NbBiBa2O6 (P4/mmm, No. 123) (under an applied pressure of 5 GPa) was studied in DFT (LDA), where its density of states within about 0.2 eV of the Fermi energy equals 0.137 states/eV per atom.
Within PBE0@PBE, AlIn2N3 (I-4m2, No. 119) is found to have a computed bandgap of 2.08 eV.
Within BLYP, Pb2SSe (P4/mmm, No. 123) is found to have a lowest ω_opt(Γ) (< 0 if imaginary) of -64.68 cm-1.
Within DFT-r2SCAN, KScHf2O6 (P4/mmm) is found to have a formation energy from the elements of -3.30 eV/atom.
Hf2ZrCa3O9 (P4/mmm, No. 123) was studied in DFT-r2SCAN, where its computed bandgap equals 4.10 eV.
Within DFT-PBE, YScTa2O8 (C2) is found to have a volume of 11.9 Å3/atom.
V3MoO8 (C2/m, No. 12) (+1.5% biaxial strain in (001), no Poisson relaxation) was studied in DFT-r2SCAN (remark: doubtful), where its strain-induced change in total energy equals 7.293 meV per atom.
Within EAM (force field), TaWCo6 (P-6m2) is found to have a lowest ω_opt(Γ) (< 0 if imaginary) of 41.42 cm-1.
Within MACE-MPA-0 (machine-learned potential), HfTi2IrSi4 (Pm) (+1.2% biaxial strain in the (001) plane) is found to have a volume of 15.1 Å3/atom.
HgCdS2 (P-4m2, No. 115) was studied in MACE-MPA-0+D3(BJ) (machine-learned potential), where its volume equals 25.7 Å3/atom.
Within MACE-MPA-0 (machine-learned potential), Si2CO6 (C222, No. 21) is found to have a volume of 11.8 Å3/atom.
Within GFN1-xTB (tight binding), 2H-GeC is found to have a volume of 12.4 Å3/atom.
Within DFT-r2SCAN, PtPd3Ge2Si2 (Pm, No. 6) (uniaxial strain ε = -0.5% along [100]) is found to have a computed bandgap of 0.00 eV.
AgCu2Pb (F-43m) was studied in DFT (LDA), where its formation energy from the elements equals 0.28 eV/atom.
GaB3N2As2 (P3m1, No. 156) was studied in GFN1-xTB (tight binding), where its stiffness matrix element C44 equals 84.08 GPa.
ZnCd2MgTe4 (Cm, No. 8) was studied in DFT-PBEsol, where its computed bandgap equals 1.10 eV.
Within PET-OMAD-S (machine-learned potential), RuZrSi (P-62m, No. 189) (ε_biax = -2% in the (0001) plane) is found to have a volume of 15.3 Å3/atom. Experiment gives unstrained RuZrSi (P-62m) a volume of 15.78 Å³/atom (diffraction).
Within PBE+D3(BJ), ZnMgCl4 (C2/m, No. 12) is found to have a volume of 21.6 Å3/atom.
Within GFN1-xTB (tight binding), Ag (P6/mmm, No. 191) is found to have a lowest ω_opt(Γ) (< 0 if imaginary) of -41.35 cm-1.
SnMn2CdO6 (P-3m1, No. 164) was studied in optB88-vdW, where its maximum site-projected spin moment equals 3.398 μ_B.
TbPbCr3O7 (Cmm2) was studied in PBE+U, where its formation energy from the elements equals -2.20 eV/atom.
Gd2O3 (P-4m2, No. 115) was studied in DFT-r2SCAN, where its lowest ω_opt(Γ) (< 0 if imaginary) equals 96.41 cm-1.
zincblende BP (F-43m, No. 216) was studied in DFT (LDA), where its D_calc equals 3.060 g/cm^3, its average nearest-neighbor distance equals 1.946 Å, its unit-cell edge length a equals 4.493 Å and its mean distance between the phosphorus site and the 4 closest atoms equals 1.946 Å. Experimentally, it has a density of 2.97 g/cm³ (sphalerite, theoretical (X-ray) density) and a = 4.537 Å (zinc blende).
MgFeO3 (R-3) was studied in DFT-PBE, where its density of states within about 0.2 eV of the Fermi energy equals 0.595 states/eV per atom, its degree of spin polarisation around EF equals -100 % and its maximum site-projected spin moment equals 1.701 μ_B.